DFT results

compound  space group  theory  result  experiment
chalcopyrite CuInSe2  I-42d  r²SCAN  VRH shear modulus G 23.14 GPa; polycrystalline Young's modulus (Hill) 61.71 GPa; c11 79.90 GPa; c12 52.73 GPa; c13 52.52 GPa; c33 79.84 GPa  shear modulus 21.81 GPa (polycrystal, 295 K, from pulse-echo speeds of sound), Young's modulus 68.8 GPa (chalcopyrite, ultrasound)
Ti3RuZnCd  I4/mmm  MACE-MPA-0 (machine-learned potential)  VRH shear modulus G 35.89 GPa; polycrystalline Young's modulus (Hill) 98.02 GPa; maximum phonon frequency at Γ (simulation cell) 230.3 cm⁻¹; mixing energy relative to Ti3RuZn2 and Ti3RuCd2 in the P4/mmm structure 44.12 meV/atom; Poisson's ratio (Hill) 0.365; polycrystalline longitudinal elastic wave velocity v_l 4.862 km/s  -
BaSrSi  F-43m  r²SCAN  VRH shear modulus G 14.12 GPa; polycrystalline Young's modulus (Hill) 35.96 GPa; c11 57.73 GPa; c12 10.82 GPa; c44 9.92 GPa  -
Ga2Al2P3Sb  Cmm2  GFN1-xTB (tight binding)  VRH shear modulus G 32.67 GPa; polycrystalline Young's modulus (Hill) 84.74 GPa; maximum phonon frequency at Γ (simulation cell) 376.6 cm⁻¹; Poisson's ratio (Hill) 0.297; empirically predicted hardness H_V 4.933 GPa; polycrystalline longitudinal elastic wave velocity v_l 5.530 km/s  -
Pb2Sn4Te3Se3  C2/m  PET-OMAD-S (machine-learned potential)  VRH shear modulus G 20.27 GPa; polycrystalline Young's modulus (Hill) 52.76 GPa; maximum phonon frequency at Γ (simulation cell) 131.6 cm⁻¹; mixing energy relative to PbSn2Te3 and PbSn2Se3 in the Immm structure 11.55 meV/atom; Poisson's ratio (Hill) 0.301; polycrystalline longitudinal elastic wave velocity v_l 3.169 km/s  -
Lu2Y2GaN5  R-3m  SevenNet-l3i5 (machine-learned potential)  VRH shear modulus G 86.38 GPa; polycrystalline Young's modulus (Hill) 223.7 GPa; c11 304.2 GPa; c12 136.9 GPa; c13 105.9 GPa; c33 333.0 GPa  -
CsAuTe2Se  C2/c  PET-OMat-S (machine-learned potential)  VRH shear modulus G 4.16 GPa; polycrystalline Young's modulus (Hill) 11.05 GPa; maximum phonon frequency at Γ (simulation cell) 182.5 cm⁻¹; mixing energy relative to CsAuSe3 and CsAuTe3 in the C2/c structure 5.461 meV/atom; Poisson's ratio (Hill) 0.330; polycrystalline longitudinal elastic wave velocity v_l 1.727 km/s  -
CaMgZn2Ga  I-4m2  PET-MAD-S 1.6 (machine-learned potential)  VRH shear modulus G 22.48 GPa; polycrystalline Young's modulus (Hill) 59.26 GPa; c11 67.07 GPa; c12 48.55 GPa; c13 44.41 GPa; c33 80.78 GPa  -
SrBaAgBi  F-43m  r²SCAN  VRH shear modulus G 18.63 GPa; polycrystalline Young's modulus (Hill) 46.76 GPa; c11 63.55 GPa; c12 15.89 GPa; c44 15.80 GPa  -
GeSb2Se2Te2  R-3m  PET-OMat-S (machine-learned potential)  VRH shear modulus G 19.62 GPa; polycrystalline Young's modulus (Hill) 52.48 GPa; c11 82.38 GPa; c12 45.19 GPa; c13 37.42 GPa; c33 79.68 GPa  -
NbCu2Al  P4mm  MACE-MPA-0 (machine-learned potential)  VRH shear modulus G 62.62 GPa; polycrystalline Young's modulus (Hill) 165.4 GPa; c11 202.4 GPa; c12 133.9 GPa; c13 132.4 GPa; c33 182.4 GPa  -
CsNaS  R-3m  PET-OMAD-S (machine-learned potential)  VRH shear modulus G 6.80 GPa; polycrystalline Young's modulus (Hill) 17.31 GPa; c11 26.24 GPa; c12 9.47 GPa; c13 11.03 GPa; c33 11.40 GPa  -
NaBaTa2O6  P4/mmm  SevenNet-0 (machine-learned potential)  VRH shear modulus G 87.40 GPa; polycrystalline Young's modulus (Hill) 225.4 GPa; c11 290.9 GPa; c12 148.4 GPa; c13 96.03 GPa; c33 341.9 GPa  -
Ba2Zn2O2SeTe  P3m1  PET-OMat-S (machine-learned potential)  VRH shear modulus G 20.43 GPa; polycrystalline Young's modulus (Hill) 53.03 GPa; c11 79.41 GPa; c12 38.13 GPa; c13 25.21 GPa; c33 63.37 GPa  -
Ga4Al3N7  R3m  PET-OMAD-S (machine-learned potential)  VRH shear modulus G 105.2 GPa; polycrystalline Young's modulus (Hill) 265.8 GPa; c11 355.2 GPa; c12 116.3 GPa; c13 87.10 GPa; c33 386.8 GPa  -
K3AuS2  R-3c  PBEsol  VRH shear modulus G 9.65 GPa; polycrystalline Young's modulus (Hill) 25.21 GPa; c11 31.69 GPa; c12 14.90 GPa; c13 14.86 GPa; c33 44.49 GPa  -
Ti3VC2P2  P3m1  PET-OMAD-S (machine-learned potential)  VRH shear modulus G 135.5 GPa; polycrystalline Young's modulus (Hill) 330.8 GPa; c11 319.8 GPa; c12 111.6 GPa; c13 137.2 GPa; c33 377.3 GPa  -
TiCr3Al2  P4/mmm  PET-OMat-S (machine-learned potential)  VRH shear modulus G 67.73 GPa; polycrystalline Young's modulus (Hill) 164.6 GPa; c11 158.5 GPa; c12 85.46 GPa; c13 56.69 GPa; c33 155.3 GPa  -
MgZn3Se4  P-43m  PET-MAD-S 1.6 (machine-learned potential)  VRH shear modulus G 26.20 GPa; polycrystalline Young's modulus (Hill) 68.19 GPa; c11 79.37 GPa; c12 46.08 GPa; c44 35.52 GPa; Poisson's ratio (Hill) 0.301  -
NbRuCuAl  F-43m  SevenNet-l3i5 (machine-learned potential)  VRH shear modulus G 25.83 GPa; polycrystalline Young's modulus (Hill) 74.61 GPa; Poisson's ratio (Hill) 0.444  -
Hf2TiRh3Ni2B  Amm2  MACE-MPA-0 (machine-learned potential)  VRH shear modulus G 67.66 GPa; polycrystalline Young's modulus (Hill) 180.7 GPa; maximum phonon frequency at Γ (simulation cell) 447.9 cm⁻¹; mixing energy relative to Hf3Rh3Ni2B and Ti3Rh3Ni2B in the P-62m structure 10.67 meV/atom; Poisson's ratio (Hill) 0.335; polycrystalline longitudinal elastic wave velocity v_l 4.962 km/s  -
Ga5N2P2As  Imm2  PBEsol  VRH shear modulus G 59.67 GPa; polycrystalline Young's modulus (Hill) 151.1 GPa; Poisson's ratio (Hill) 0.266; empirically predicted hardness H_V 9.011 GPa; polycrystalline longitudinal elastic wave velocity v_l 6.031 km/s  -
Mo3Bi  Pm-3n  r²SCAN  VRH shear modulus G 77.76 GPa; polycrystalline Young's modulus (Hill) 207.8 GPa; c11 337.6 GPa; c12 147.8 GPa; c44 68.06 GPa; Poisson's ratio (Hill) 0.336  -
Pd3Se2  R32  MACE-MPA-0 (machine-learned potential)  VRH shear modulus G 18.85 GPa; polycrystalline Young's modulus (Hill) 51.55 GPa; c11 93.31 GPa; c12 56.45 GPa; c13 42.08 GPa; c33 113.8 GPa  -